| compound | symmetry | case | functional | remark | result | observed |
|---|---|---|---|---|---|---|
| Zn₇S₅Se₂ | Imm2, #44 | neutral sulfur vacancy (site 1 of 3), periodic cell with 28 atoms | HSE | - | mean outward displacement of first-shell atoms from the defect site -0.232 Å; max. displacement of host atoms 0.530 Å | - |
| stannite-type SnCdCu₂Te₄ | - | calcium substituting for cadmium, on 1 of 4 sublattice sites | r²SCAN+SOC | doubtful: it includes the strain energy of another functional's geometry | ΔE_sub -1.79 eV | - |
| Mo7CrN8 | P3m1 | Bi substituting for Mo (site 3 of 3), 1 in 14 | PBEsol+DMFT | - | largest long-lived d-shell local moment in the paramagnetic state 1.100 Bohr magnetons; largest unscreened (instantaneous) d-shell local moment 2.145 Bohr magnetons | - |
| ZrHf₃S₂Se₆ | Cm, #8 | neutral sulfur vacancy (next to 2 Hf and 1 Zr), 36-atom simulation cell, with respect to the elemental phases | r²SCAN+D3(BJ) | - | defect formation energy 4.11 eV | - |
| Ni₃Sr₂(11-20) surface | P-3m1, #164 | 8.1 Å thick film | HSE | - | theoretical Eg 0.00 eV | - |
| CuMgP(001) surface | P4/nmm, #129 | 18.3 Å thick film | HSE | - | theoretical direct gap Eg,dir 0.934 eV | - |
| diyttrium carbide(11-20) surface | P-3m1, #164 | 5.3 Å thick film | r²SCAN | - | WF 2.96 eV | Y2C (R-3m): work function = 2.9 eV (polycrystal, photoelectron spectroscopy) |
| PtY₂N₂ | I4/mmm, #139 | neutral interstitial platinum, 25-atom simulation cell, with respect to the elemental phases | r²SCAN+SOC | doubtful: it includes the strain energy of another functional's geometry | defect formation energy 4.68 eV | - |
| Pd₂TiSc | P4/mmm, #123 | neutral titanium-on-scandium antisite, periodic cell with 32 atoms | r²SCAN+rVV10+SOC | - | DOS within ~0.4 eV of EF 1.079 states/eV per atom | - |
| CuAgBaSe₂ | Cmme, #67 | - | HSE | - | E_f -1.03 eV atom⁻¹ | - |
| Ge3Si13 | C2 | neutral Ge vacancy (site 2 of 2), 48-atom cell, Ge-rich | LDA | doubtful: it includes the strain energy of another functional's geometry | defect formation energy 3.62 eV | - |
| PrSF(100) surface | P4/nmm, #129 | 5.8 Å thick film | GGA-PBEsol | - | avg. NN distance rNN 2.503 Å; film thickness (nucleus to nucleus) 5.961 Å; separation of the closest pair of atoms 2.271 Å | - |
| Y₅Te | P4/mmm, #123 | - | PET-OMat-S (machine-learned potential) | - | volume per atom 30.9 Å^3/atom | - |
| CoAgCuCa₂O₂S₂ | I-4m2, #119 | - | r²SCAN | - | spin polarisation near the Fermi level -59.61 % | - |
| W₅Ta₄(10-10) surface | P-3m1, #164 | 15.7 Å thick film | EAM (force field) | - | γ_surf 2.69 J/m2 | - |
| NiIrZr | P2₁/m, #11 | - | HSE | - | volume per atom 15.7 Å^3/atom | - |
| AgPt | - | (10-11) film, t_film ≈ 9 Å, surface ∥ parent {20-21}_hex | r²SCAN | - | WF 4.62 eV | - |
| In₃AuBa | I4mm, #107 | neutral indium vacancy (4-fold site), periodic cell with 25 atoms | r²SCAN | - | mean outward displacement of first-shell atoms from the defect site 0.070 Å; max. displacement of host atoms 0.214 Å | - |
| Co₂Ge₃O₈(100) surface | C2/m, #12 | 14.3 Å thick film | HSE | - | γ_surf 0.58 J/m2 | - |
| GaNi₃Ca₂Si₄ | C222, #21 | silver substituting for nickel (4-fold site), on 1 of 9 sublattice sites | r²SCAN | - | DOS within ~0.4 eV of EF 0.344 states/eV per atom | - |
| Zn₄Ni₂Sc₅Y | C2/m, #12 | - | r²SCAN | - | average bond length from Sc to its 14 closest atoms 3.054 Å; average bond length from Y to its 14 closest atoms 3.075 Å | - |
| Mn4Co8Al2SnSi | C2/m | - | LDA | - | DOS within ~0.4 eV of EF 0.555 states/eV per atom; spin polarisation near the Fermi level 54.99 %; highest spin magnetic moment among all atomic sites 2.783 Bohr magnetons | - |
| Hf₂CuLaN₄ | Cmcm, #63 | - | HSE | - | incompressibility 203 GPa | - |
| Zn₄Sn₃MgO₈ | Pm, #6 | fluorine substituting for oxygen (site 8 of 8), on 1 of 16 sublattice sites | r²SCAN+D3(BJ) | - | ΔE_sub 0.36 eV | - |